{"formula": "LaIrSi2", "sg": "Cmcm", "xc": "hybrid DFT (HSE06)", "calculated band gap [eV]": 0.00, "lab value": "band gap 0 eV (oC16 (CeNiSi2 type), a metal, no gap)"}
{"formula": "Al4P2AsSb", "sg": "P3m1", "xc": "hybrid DFT (HSE06)", "calculated band gap [eV]": 1.02}
{"formula": "InTe2", "sg": "P-3m1", "case": "+1% biaxial strain in the (10-10) plane", "xc": "hybrid DFT (HSE06)", "calculated band gap [eV]": 0.00}
{"formula": "LaKSeTe", "sg": "R3m", "case": "keeping the LaTlSeTe lattice", "xc": "hybrid DFT (HSE06)", "calculated band gap [eV]": 2.38}
{"formula": "ZnWO4", "sg": "P2/c", "case": "under uniaxial strain of -1% in the [001] direction", "xc": "hybrid DFT (HSE06)", "calculated band gap [eV]": 4.46}
{"formula": "SrAgAsS4", "sg": "I-4", "case": "keeping the BaAgAsS4 lattice", "xc": "DFT (PBEsol)", "remark": "doubtful: it relaxed to a cell whose proportions differ from the given one's by over 8%", "calculated band gap [eV]": 1.46}
{"formula": "TiTa2Mo5", "sg": "I4/mmm", "case": "under uniaxial strain of +1.6% in the [110] direction", "xc": "DFT (PBEsol)", "calculated band gap [eV]": 0.00}
{"formula": "Zn2Ge2PAs3", "sg": "C2", "xc": "M06", "calculated band gap [eV]": 1.75}
{"formula": "RuPd2NiSi4", "sg": "Pm", "xc": "N12-SX", "calculated band gap [eV]": 0.00}
{"formula": "Ba2Cd4InSi3", "sg": "P-4m2", "xc": "HISS", "calculated band gap [eV]": 0.00}
{"formula": "Ta4Pt5Pd", "sg": "P4/mmm", "xc": "HISS+SOC", "calculated band gap [eV]": 0.00}
{"formula": "C8H12N4", "sg": "P-1", "case": "under uniaxial strain of -1.2% in the [001] direction", "xc": "HSE06+D3", "calculated band gap [eV]": 4.81}
{"formula": "LiGaC4N4", "sg": "P-43m", "xc": "hybrid DFT (HSE06)", "calculated band gap [eV]": 7.92}
{"formula": "CsRbIn2Br4", "sg": "P1", "xc": "hybrid DFT (HSE06)", "calculated band gap [eV]": 2.88}
{"formula": "GaBi4Se7", "sg": "P-3m1", "xc": "hybrid DFT (HSE06)", "calculated band gap [eV]": 0.00}
{"formula": "PbCO3", "sg": "Pmmn", "case": "under an applied pressure of 4 GPa", "xc": "r²SCAN+rVV10", "calculated band gap [eV]": 3.80, "lab value": "PbCO3 (Pnma) at ambient pressure: band gap 4.4 eV"}
{"formula": "C2H2N6O4", "sg": "P21/c", "case": "at 6 GPa", "xc": "DD-RSH-CAM", "calculated band gap [eV]": 6.53}
{"formula": "HfTiAsB", "sg": "P6_3mc", "case": "keeping the HfTiAsP lattice", "xc": "LDA (VWN)", "calculated band gap [eV]": 0.00}
{"formula": "BiV2F9", "sg": "P321", "xc": "hybrid DFT (HSE06)", "calculated band gap [eV]": 3.19}
{"formula": "SnSeS", "sg": "P-3m1", "xc": "HSE06+D3(BJ)", "calculated band gap [eV]": 1.38, "lab value": "SnSeS (alloy, P-3m1): band gap 1.59 eV (nanostructure, diffuse reflectance)"}
{"formula": "Co4AsP3Se4", "sg": "Cm", "xc": "hybrid DFT (HSE06)", "remark": "doubtful", "calculated band gap [eV]": 0.54}
{"formula": "As5P3", "sg": "P1", "case": "P1 order with 42% unlike pairs", "xc": "HSE06+D3(BJ)", "calculated band gap [eV]": 0.34}
{"formula": "C18H14O2Se2", "sg": "P-1", "case": "+1.5% biaxial strain in the (001) plane", "xc": "HSE06+D3", "calculated band gap [eV]": 1.43}
{"formula": "Na2Al2As3", "sg": "P2_1/c", "case": "-2.4% (010) biaxial strain", "xc": "HISS", "calculated band gap [eV]": 2.15}
{"formula": "TiPtSi2", "sg": "Pmmm", "case": "under uniaxial strain of -1% in the [010] direction", "xc": "DFT (LDA)", "calculated band gap [eV]": 0.00}
{"formula": "Hg2SnSiP4", "sg": "Fmm2", "xc": "GW (G0W0@HSE06)", "calculated band gap [eV]": 0.47}
{"formula": "C2N2", "sg": "Pbca", "case": "under an applied pressure of 1 GPa", "xc": "RS-DDH", "calculated band gap [eV]": 8.01}
{"formula": "FePd2Ni6", "sg": "C2/m", "xc": "WC", "calculated band gap [eV]": 0.00}
{"formula": "ZnCuAg3", "sg": "Cm", "xc": "DFT (PBEsol)", "calculated band gap [eV]": 0.00}
{"formula": "B2 PbSe", "case": "under an applied pressure of 6 GPa", "xc": "DFT (PBEsol)", "calculated band gap [eV]": 0.00, "lab value": "PbSe (Fm-3m) at ambient pressure: band gap 0.27 eV (approximate)"}
{"formula": "C10H18Br2N4S2Sn", "sg": "P-1", "case": "-1.2% uniaxial strain along [010]", "xc": "r²SCAN+D3(BJ)", "remark": "doubtful: the cell's symmetry or starting geometry may have kept it from a lower structure", "calculated band gap [eV]": 3.77}
{"formula": "HfFePd6", "sg": "P4/mmm", "xc": "HSE12s", "calculated band gap [eV]": 0.00}